Computed values

Measurements on ScZn (Pm-3m) find a volume of 18.80 Å³/atom (diffraction). When cubic ScZn in #227 is calculated with DFT (PBEsol), the atomic volume is 18 Å³/atom.